Computed values

Crystal & Symmetry & Case & Theory & Remark & Result & observed \\
\hline
CdZn5Se4Te2 & P31m & - & PBEsol & - & lattice constant a 7.154 Å; lattice constant c 6.797 Å; density 5.568 g/cm³; mean distance to the nearest neighbour 2.489 Å; mean distance from Te to its 4 nearest neighbours 2.612 Å & - \\
AuCu2GeTe4 & I-42m, no. 121 & - & PBEsol & - & density of states within about 0.4 eV of the Fermi level 0.410 states/eV per atom & - \\
Cu3TaZn2 & P4/mmm, no. 123 & neutral Zn vacancy, 24-atom supercell, referenced to the pure elements & r2SCAN+SOC & doubtful & defect formation energy 1.63 eV & - \\
(11-20)-oriented InScSe2 surface & R-3m, no. 166 & thickness t = 3.9 Å & PBEsol & - & ionization potential 5.34 eV & - \\
SSeZr & P2/m, no. 10 & isolated sheet, 2-layer stack & vdW-DF & - & electron affinity 5.32 eV & - \\
GePtS2Se & C2/m, no. 12 & P-on-S substitution (2-fold site), doped with 5% phosphorus & rVV10 & - & net spin moment of the cell 1 μB; largest spin moment on one atom 0.410 μB & - \\
(111)-oriented L12 Rh3Ta surface & - & thickness t = 6.7 Å & PBEsol & - & surface energy 2.80 J/m² & - \\
Ag3K3Sb2 & R-3m, no. 166 & - & PBEsol & - & volume 29.9 Å³ per atom & - \\
MgO4Zn3 & Pmc2_1, no. 26 & N-on-O substitution (site 1 of 4), doped with 12.5% nitrogen & HSE06 & doubtful: the k-mesh, or the interpolation on it, may be too coarse & calculated widest gap near the Fermi level 1.862 eV; net spin moment of the cell 0.500 μB; largest spin moment on one atom 0.245 μB & MgO4Zn3 (alloy, P63mc): band gap 3.83 eV (film, optical absorption) \\
ClKMoO5P & P4/nmm, no. 129 & - & r²SCAN & - & largest spin moment on one atom 0.496 μB & ClKMoO5P (C2/m): ordered moment 0.54 μB (for Mo, 1.5 K, neutron powder diffraction) \\
Pb3SSe2 & Cmcm, no. 63 & - & LDA & - & bulk modulus 58 GPa & - \\
LaPtNiAl & R3m & Fe substituting for Al, 1 in 8 & r²SCAN & - & density of states within about 0.4 eV of the Fermi level 0.565 states/eV per atom; spin polarisation near the Fermi level -8.84 %; largest spin moment on one atom 3.049 μB & - \\
AsPSc2 & P4/mmm, no. 123 & neutral H in an interstitial position, 32-site supercell & r²SCAN & - & largest shift of a host atom 0.109 Å & - \\
Ge6Y5 & Cmmm, no. 65 & Sn-on-Ge substitution (9-fold site), site fraction 1/18 & MACE-MPA-0 (machine-learned potential) & - & substitution energy 0.48 eV & - \\
Al3FeSc12 & P4/mmm, no. 123 & neutral Fe antisite on the Sc site (site 2 of 5), 32-atom supercell, referenced to the pure elements & r²SCAN & doubtful & defect formation energy 0.78 eV & - \\
IrTi4Zr & C2/m, no. 12 & Hf-on-Ti substitution (13-fold site), site fraction 1/24 & HSE06 & - & substitution energy 0.44 eV & - \\